First-principles data

r2SCAN run on MgZn₆S₇ (R3m, #160) (remark: doubtful) finished: lattice thermal conductivity along the c axis at 300 K = 16.46 W/(m K)
PBEsol run on In₂Al₂PAs₃ (R3m, #160) (remark: doubtful) finished: lattice thermal conductivity along the c axis at 300 K = 7.790 W/(m K)
PBEsol run on K₂Mg₂AsSb (P4mm, #99) (remark: doubtful) finished: lattice thermal conductivity along the c axis at 300 K = 1.074 W/(m K)
r2SCAN run on tetragonal lead titanium oxide (remark: doubtful: two programs disagree under PBEsol) finished: lattice thermal conductivity along the c axis at 300 K = 4.017 W/(m K) [expt.: thermal conductivity 2 W/(m K) (single crystal)]
r2SCAN run on TlBiTe₂ (thallium bismuth ditelluride) (R3m, #160) (remark: doubtful) finished: lattice thermal conductivity along the c axis at 300 K = 0.473 W/(m K)
PBEsol run on CaHg₂ZnS₄ (P3m1, #156) (remark: doubtful) finished: lattice thermal conductivity along the c axis at 300 K = 0.491 W/(m K)
r2SCAN run on MgCN₂ (magnesium carbodiimide) (R3̄m, #166), +3% uniaxial strain along [0001] (remark: doubtful) finished: lattice thermal conductivity along the c axis at 300 K = 31.59 W/(m K)
PBEsol run on CdHg₃Zn₂Se₆ (P3m1, #156) (remark: doubtful) finished: lattice thermal conductivity along the c axis at 300 K = 0.663 W/(m K)
rev-vdW-DF2 run on AlBN₂ (Pm, #6), at 10 GPa (remark: doubtful: two programs disagree under rev-vdW-DF2) finished: lattice thermal conductivity along the c axis at 300 K = 129.1 W/(m K)
rVV10 run on 1T-SnSe2 (P-3m1) (remark: doubtful) finished: lattice thermal conductivity along the c axis at 300 K = 1.183 W/(m K) [expt.: thermal conductivity 0.9 W/(m K) (single crystal, along c, 300 K, laser flash)]
r2SCAN run on HgZn₇Te₈ (P3m1, #156) (remark: doubtful) finished: lattice thermal conductivity along the c axis at 300 K = 1.764 W/(m K)
PBEsol run on Cd₃Hg₂S₅ (R3m, #160) (remark: doubtful: two programs disagree under PBEsol) finished: lattice thermal conductivity along the c axis at 300 K = 1.327 W/(m K)
r2SCAN run on Li2ZnSnTe4 (I-42m) (remark: doubtful: two programs disagree under PBEsol) finished: lattice thermal conductivity along the c axis at 300 K = 4.144 W/(m K)
r2SCAN run on Y₂O₂Te (yttrium oxytelluride) (I4/mmm, #139), at 10 GPa (remark: doubtful) finished: lattice thermal conductivity along the c axis at 300 K = 8.399 W/(m K)
r2SCAN run on GaAl₄P₅ (R3m, #160) (remark: doubtful) finished: lattice thermal conductivity along the c axis at 300 K = 30.83 W/(m K)
PBEsol run on Cd₄S₃Te (P4̄m2, #115) (remark: doubtful) finished: lattice thermal conductivity along the c axis at 300 K = 3.144 W/(m K)
r2SCAN run on GeSi₅ (I4̄m2, #119) (remark: doubtful) finished: lattice thermal conductivity along the c axis at 300 K = 57.06 W/(m K)
r2SCAN run on In₃Al₂P₄Bi (R3m, #160) (remark: doubtful) finished: lattice thermal conductivity along the c axis at 300 K = 12.17 W/(m K)
r2SCAN run on BaMg2Bi2 (I4/mmm) (remark: doubtful) finished: lattice thermal conductivity along the c axis at 300 K = 0.913 W/(m K)
r2SCAN run on SnSiO4 (P-421m) (remark: doubtful) finished: lattice thermal conductivity along the c axis at 300 K = 18.69 W/(m K)
r2SCAN run on PbSi₃Ge₄ (P3m1, #156) (remark: doubtful; metallic, and in good metals electrons carry most of the heat; the lattice part leaves out scattering by electrons, so may be too high) finished: lattice thermal conductivity along the c axis at 300 K = 4.570 W/(m K)
r2SCAN run on ScTaO₄ (scandium orthotantalate) (I4̄m2, #119) (remark: doubtful: two programs disagree under PBEsol) finished: lattice thermal conductivity along the c axis at 300 K = 4.619 W/(m K)
r2SCAN run on MgBe₂Zn₂Se₅ (R3m, #160) (remark: doubtful) finished: lattice thermal conductivity along the c axis at 300 K = 7.114 W/(m K)
r2SCAN run on In₅AlP₆ (P4̄m2, #115) (remark: doubtful) finished: lattice thermal conductivity along the c axis at 300 K = 22.76 W/(m K)
PBEsol run on HgZn3Se4 (P3m1) (remark: doubtful) finished: lattice thermal conductivity along the c axis at 300 K = 1.186 W/(m K)
r2SCAN+D3(BJ) run on Mg₂SeI₂ (P3̄m1, #164) (remark: doubtful) finished: lattice thermal conductivity along the c axis at 300 K = 0.613 W/(m K)
PBEsol run on Al₇P₄As₂Sb (R3m, #160) (remark: doubtful) finished: lattice thermal conductivity along the c axis at 300 K = 11.82 W/(m K)
r2SCAN run on Mg2HgZn2Te5 (R3m) (remark: doubtful) finished: lattice thermal conductivity along the c axis at 300 K = 0.892 W/(m K)
r2SCAN run on MgGa₂SiN₄ (I4̄2m, #121), +3% biaxial strain in the (001) plane (remark: doubtful: two programs disagree under PBEsol) finished: lattice thermal conductivity along the c axis at 300 K = 58.80 W/(m K)
PBEsol run on AgCd₂GaS₄ (I4̄2m, #121) (remark: doubtful: two programs disagree under PBEsol) finished: lattice thermal conductivity along the c axis at 300 K = 3.005 W/(m K)
r2SCAN run on NaRbTa₂S₄ (P3̄m1, #164) (remark: doubtful: two programs disagree under PBEsol) finished: lattice thermal conductivity along the c axis at 300 K = 3.393 W/(m K)
r2SCAN run on GaAl₂AsBi₂ (P3m1, #156) (remark: doubtful) finished: lattice thermal conductivity along the c axis at 300 K = 5.188 W/(m K)